Computed values

According to r2SCAN, Se2 Si1 Sr4 (space group C2/m) has a V/N of 32.6 Å^3/atom.
According to r2SCAN, Ge5 O16 Si3 (space group C2) has a heat of formation of -2.21 eV atom⁻¹.
According to r2SCAN+U, sodium manganese molybdenum oxide (NaMnMoO5) (space group Cm) has a calculated Eg^dir of 0.74 eV.
At the r2SCAN level, MnCo (space group P4/nmm) shows a V/N of 12.3 Å^3/atom.
According to the RPA on formation and cohesion (on r2SCAN's orbitals), the Ni-Zn-Sn compound Ni6ZnSn (space group P-6m2) (remark: from white Sn) has a formation energy from exact exchange plus RPA correlation (EXX+RPA) of -0.16 eV atom⁻¹.
At the r2SCAN level, magnesium indium nitride (MgInN) (space group R-3m) shows a heat of formation of -0.24 eV atom⁻¹.
According to r2SCAN, AlB2-type YB2 (space group P6/mmm) has a modulus of rigidity (G) of 158 GPa and a tensile modulus of 360 GPa.
According to r2SCAN+U, Mn2HfF12 (space group R-3) has a V/N of 14.0 Å^3/atom.
According to r2SCAN+rVV10, niobium tungsten sulfide (NbWS5) (space group Pm) has a heat of formation of -0.89 eV atom⁻¹.
According to r2SCAN, the (010) surface plane of neodymium nickel platinum oxide (Nd2NiPtO6) (space group P21/c) has a surface energy of 1.67 J/m2.
According to r2SCAN+rVV10, bismuth gallium zirconium oxide (BiGaZrO5) (space group P-1) has a net magnetization of 0.00 Bohr magnetons per atom.
According to r2SCAN+rVV10, Na6P4O10·4H2O (space group P-1) has a net magnetization of 0.00 Bohr magnetons per atom.
At the r2SCAN level, manganese boride (Mn2B) (space group P6222) shows a bulk elastic modulus of 218 GPa.
According to r2SCAN+rVV10, Y2O2Te (space group P63/mmc) has a V/N of 18.8 Å^3/atom.
At the r2SCAN level, MnHf2S4 (space group Fd-3m) shows a bulk elastic modulus of 91 GPa.
According to HSE06, calcium tantalum oxide (CaTa2O6) (space group Pmc21) has a calculated Eg^dir of 4.57 eV.
According to r2SCAN+U, KFeO2 (space group Pbca) has a heat of formation of -1.80 eV atom⁻¹. In experiments on KFeO2 (Pbca), the formation enthalpy is -691 kJ/mol (298 K, thermochemical tables).
At the r2SCAN+rVV10 level, the (11-20) surface of AsF5 (space group P63/mmc) shows a surface energy of 0.10 J/m2.
At the r2SCAN level, the (101) surface of Mn4Pd (space group I4/m) shows a surface energy of 1.79 J/m2.
According to r2SCAN, BaFeTe3 (space group Aea2) has a net magnetization of 0.00 Bohr magnetons per atom.
According to r2SCAN+rVV10, nickel bismuth sulfide (Ni4Bi2S) (space group P1) (remark: the magnetic order is undecided) has a net magnetization of 0.22 Bohr magnetons per atom.
At the r2SCAN0 level, Cs1 O3 P1 (space group P21/c) shows a V/N of 18.5 Å^3/atom.
At the r2SCAN+rVV10 level, Cu5 S4 Se1 (space group I4/mmm) shows a net magnetization of 0.00 Bohr magnetons per atom.
At the HSE06 level, B3 N8 P3 (space group Cc) (non-spin-polarized) shows a V/N of 8.2 Å^3/atom.